Formula	Symmetry	Case	Method	Remark	Highest Γ-point phonon frequency [cm⁻¹]	experimental value
rock-salt InN	Fm-3m	+3% uniaxial strain along [110], other dimensions held	PBEsol	without LO-TO splitting	280	InN (F-43m): highest zone-centre phonon 457 cm⁻¹ (film, Raman scattering)
Cu2As	Fm-3m	constrained to the Rh2As lattice	PBEsol	without LO-TO splitting	200	-
Si5CGe4	I-4m2	6 GPa	r2SCAN	without LO-TO splitting	581	-
L21 ZrCu2In	-	-	PBEsol	without LO-TO splitting	193	-
MgTiCuZn	F-43m	+3% biaxial strain in the (110) plane	SevenNet-l3i5 (machine-learned potential)	without LO-TO splitting	270	-
YCuSnSe2S	Cc	-	PBEsol	without LO-TO splitting	269	-
Rb3CuI2	Immm	-	SG4	without LO-TO splitting	76	-
NaAuGeSe2	P2/c	-	MACE-MPA-0 (machine-learned potential)	without LO-TO splitting	226	-
Be4Se3O	P-43m	-	SevenNet-0 (machine-learned potential)	without LO-TO splitting	598	-
PbNb2O6 (lead metaniobate)	C2/m	biaxially strained by +3% in the (001) plane	AM05	without LO-TO splitting	822	-
In2TaNbO8	P2	biaxially strained by +1.5% in the (010) plane	r²SCAN+D3(BJ)	without LO-TO splitting	808	-
SnSe2 (tin diselenide)	I-42d	-4.5% [110] uniaxial strain	vdW-DF2	doubtful: it relaxed to a cell whose proportions differ from the given one's by over 8%; without LO-TO splitting	206	-
ZnSe (zinc selenide)	R3m	+2% biaxial strain parallel to (0001), zero out-of-plane strain	PBEsol	without LO-TO splitting	225	unstrained ZnSe (zincblende, F-43m): highest zone-centre phonon 207 cm⁻¹ (Raman scattering)
NiCuTe	F-43m	at 5 GPa	PBEsol	without LO-TO splitting	244	-
Sr2Ni2Ru2Si3Ge	C2	biaxially strained by -0.75% in the (001) plane	PBEsol	without LO-TO splitting	413	-
L10 PdCu	P4/mmm	-	PBEsol	without LO-TO splitting	223	-
TaNb2Mo	Immm	-	PBEsol	without LO-TO splitting	243	-
Ca2LaS3	P-3m1	-	r2SCAN	without LO-TO splitting	303	-
In2Ga2AlAs5	I-4m2	biaxially strained by +0.8% in the (001) plane	PET-OMat-S (machine-learned potential)	without LO-TO splitting	342	-
YInS2	R3m	-	PBEsol	without LO-TO splitting	265	-
tetradymite (Bi2Te2S)	R-3m	+2.4% shear strain between [11-20] and [0001]	r²SCAN+rVV10	without LO-TO splitting	203	-
In3AlP2As2	Amm2	+1.5% uniaxial strain along [001], other dimensions held	r2SCAN	without LO-TO splitting	355	-
AgBTe2	C2/m	-	HSE06	without LO-TO splitting	990	-
Zr3TiO8	P-43m	-	r2SCAN	without LO-TO splitting	743	-